DFT-r2SCAN predicts that Pt<sub>8</sub>Ni<sub>8</sub>B (I4/mmm) has a density of 15.67 g/cm³, an energy above competing phases of 33 meV/atom, a cohesive energy of 5.36 eV/atom and a states at Fermi level of 0.78 per eV per atom.
DFT-r2SCAN predicts that W<sub>2</sub>TaTiC<sub>4</sub> (P-3m1) has a shear modulus of 195 GPa and a Young's modulus of 492 GPa.
r2SCAN+rVV10 predicts that NiZnP<sub>2</sub>S<sub>6</sub> (C2) has an energy of formation of -0.48 eV/atom.
DFT-r2SCAN gives the (001) surface of CuInPb2 (I4/mcm) a surface energy of 0.29 J/m2.
optB86b-vdW gives BaTl<sub>2</sub>Te<sub>2</sub> (R-3m) an energy of formation of -0.89 eV/atom.
HSE06+D3 predicts that CaInOHS<sub>2</sub> (R-3m) has a computed least direct gap of 2.97 eV, a computed band gap with spin-orbit coupling of 2.93 eV, a density of 3.83 g/cm³ and an energy above competing phases of 47 meV/atom.
DFT-r2SCAN gives GaBAs<sub>2</sub>(102) surface (I-42d) a surface energy of 0.89 J/m2.
r2SCAN+U predicts that MoAg<sub>4</sub>O<sub>5</sub> (I-4) has a net moment of 0.00 μB/atom.
r2SCAN+rVV10 gives CsLiGa2Te2Se2 (I-4m2) a bulk modulus of 35 GPa.
r2SCAN+rVV10 predicts that W<sub>4</sub>Ti<sub>3</sub>Zr<sub>3</sub>S<sub>20</sub> (P3) has a density of 4.81 g/cm³, an energy above competing phases of 35 meV/atom and a cohesive energy of 5.59 eV/atom.
r2SCANh gives Mg<sub>6</sub>Nb<sub>5</sub>O<sub>21</sub>P (P1) a volume of 12.4 Å³/atom.
Experiment gives WSeS (alloy, P63/mmc) an optical gap of 1.77 eV (1 layer, micro-photoluminescence peak). DFT-HSE06 gives WSeS (Pnnm) a computed least direct gap of 1.78 eV.
DFT-r2SCAN gives Cu<sub>11</sub>O<sub>3</sub> (I-4m2) a density of 7.38 g/cm³, an energy above competing phases of 115 meV/atom, a cohesive energy of 3.88 eV/atom and a states at Fermi level of 0.24 per eV per atom.
DFT-r2SCAN gives AlMo<sub>3</sub>B<sub>8</sub> (P6/mmm) an energy of formation of -0.22 eV/atom.
r2SCAN+rVV10 predicts that La<sub>2</sub>C<sub>2</sub>N (C2/m) has an energy of formation of -0.79 eV/atom.
r2SCAN+rVV10 predicts that ReRbO<sub>4</sub>(101) surface (Pnma) has a surface energy of 0.27 J/m2.
DFT-r2SCAN predicts that RbSr2IO6 (R-3) has an energy of formation of -1.87 eV/atom.
DFT-r2SCAN gives Sn<sub>2</sub>CuPtNa<sub>2</sub>(10-1) surface (P2<sub>1</sub>/m) (remark: on (10−1), C next to Cu, O to Cu, Na and Sn) a barrier to splitting adsorbed CO2 in r2SCAN of 1.02 eV, a barrier to splitting gaseous CO2 in r2SCAN of 0.38 eV, an energy of CO2's fragments side by side in r2SCAN of -0.13 eV and a transition-state energy for splitting CO2 in r2SCAN of 0.38 eV.
DFT-PBEsol predicts that BeK<sub>3</sub>F<sub>5</sub> (I4/mcm) has a net moment of 0.00 μB/atom.
r2SCAN+rVV10 gives Be<sub>2</sub>TeSe (Cmmm) a bulk modulus of 64 GPa.
r2SCAN+rVV10 gives PaTaO4F2 (Pnma) a volume of 17.4 Å³/atom.
DFT-r2SCAN predicts that WHf<sub>11</sub>Sc<sub>12</sub>N<sub>24</sub> (P-6m2) has a volume of 11.3 Å³/atom.
DFT-r2SCAN predicts that Ta<sub>4</sub>C<sub>5</sub>(001) surface (I4/m) has a surface energy of 1.56 J/m2.
r2SCAN+rVV10 predicts that KAlHfSiN4 (P21/m) has an energy of formation of -1.38 eV/atom.